DFT results

Formula	Space group	System	Functional	Remark	Result	measured
Hf₅S₆Se₄	P3m1, #156	Zr substituting for Hf (Zr_Hf) (site 4 of 5), 1 of 15 replaced	HSE06@PBE	-	calculated largest spacing between adjacent energy levels near the Fermi level 0.912 eV; calculated ε(lowest unoccupied) − ε(highest occupied) 0.912 eV	undoped HfS1.2Se0.8 (alloy, CdI2-type layered hexagonal, P-3m1): band gap = 1.66 eV (300 K, optical absorption)
NbWMo₂S₈	P3m1, #156	-	GFN1-xTB (tight binding)	-	average DOS within approximately ±0.4 eV of the Fermi level 0.236 states/eV per atom	-
Al₂PAs(112̄0) surface	R3m, #160	6.0-Å-thick slab	HSE03	-	calculated min. direct gap 0.813 eV	-
Ba₂SrZr₂SnO₉	Cmmm, #65	-	DFT (PBE)	-	average volume per atom 14.7 Å³ per atom	-
Co₂ZrSi₂(100) surface	I4/mmm, #139	7.4-Å-thick slab	revPBE	-	average DOS within approximately ±0.2 eV of the Fermi level 1.001 states/eV per atom	-
TiNb₂MoN₄	P2/m, #10	neutral interstitial H atom (Hᵢ), 32-atom supercell	vdW-DF-C09	-	average DOS within approximately ±0.4 eV of the Fermi level 0.325 states/eV per atom	-
HgPSe₃	C2/c, #15	freestanding sheet, 1 monolayer	r2SCAN+rVV10	doubtful: it includes the strain energy of another functional's geometry	ΔH_f -0.12 eV/atom	-
SiS2	-	(110) film, about 14 Å thick, with Te for the outermost S	DFT (PBEsol)	-	ionization energy 5.80 eV	-
InAlPSb	Pmm2	neutral In-on-Al antisite, 32-atom cell, from the pure elements	DFT (LDA)	doubtful: it includes the strain energy of another functional's geometry	defect formation enthalpy ΔH_f 0.36 eV	-
Mg3ZnSe4	P-43m	-	DFT (PBEsol)	-	ρ_calc 3.742 g/cm³; average distance from each atom to its closest neighbor 2.502 Å; a-axis lattice constant 5.863 Å; average bond length from Zn to its 4 closest atoms 2.465 Å; average bond length from Mg to its 4 closest atoms 2.564 Å	-
W₂SeTe₃	Pm, #6	neutral interstitial H atom (Hᵢ), 24-atom supercell	PBE+D3(BJ)	-	average DOS within approximately ±0.4 eV of the Fermi level 0.319 states/eV per atom	-
monoclinic ZrO₂	P2₁/c, #14	-	hybrid DFT (HSE06)	-	calculated min. direct gap 5.325 eV	smallest direct gap = 5.3 eV (monoclinic, electron energy loss spectroscopy)
GeTe	Ibam, #72	-	HSE06@PBE	doubtful: the step to a band edge, which was taken from another method's bands, may not hold here	calculated band gap 0.41 eV	GeTe (amorphous): optical gap = 0.7 eV (298 K, Tauc gap)
TaWMoN₃	R3, #146	Bi substituting for W (Bi_W), +0.75% (0001) epitaxial strain, dopant fraction 1/4	DFT (PBE)	-	ΔE_sub 3.80 eV	-
BaSrTiO4	I4mm	neutral O vacancy (site 1 of 3), 35-atom cell	DFT (PBEsol)	-	average displacement of first-nearest-neighbor atoms away from the defect site 0.192 Å; maximum atomic displacement in the host lattice 0.192 Å	-
PdNiGe2	Pmc21	-	DFT (PBEsol)	-	average volume per atom 14.5 Å³ per atom	-
W₃Mo₂(010) surface	Fmmm, #69	6.7-Å-thick slab	RPBE	-	average DOS within approximately ±0.2 eV of the Fermi level 0.937 states/eV per atom	-
Ag(112̄0) surface	R3̄m, #166	4.3-Å-thick slab	DFT (r2SCAN)	doubtful	E_vac − E_F 4.27 eV	Ag (fcc, Fm-3m): work function = 4.26 eV
CaCd2P2	P-3m1	-	DFT (r2SCAN)	-	a-axis lattice constant 4.291 Å; c-axis lattice parameter 7.047 Å	a = 4.277, c = 7.031 Å (diffraction)
Ni3Ga4	C2/m	(110) surface, 10.9 Å film	DFT (PBE)	-	γ_surf 1.12 J/m²	-
SnGeC₂	P3m1, #156	-	DFT (PBE)	-	a-axis lattice constant 3.429 Å; c-axis lattice parameter 11.25 Å	-
NiGa₂Se₄	I4̄2m, #121	-	DFT (PBE)	-	average volume per atom 24.4 Å³ per atom	-
MoAl₅	P6₃22, #182	-	DFT (PBEsol)	-	average DOS within approximately ±0.4 eV of the Fermi level 0.193 states/eV per atom	-
Zn₃InGaO₆	R3m, #160	Sn substituting for In (Sn_In), 1 of 4 replaced	DFT (PBEsol)	doubtful	ΔE_sub 0.32 eV	-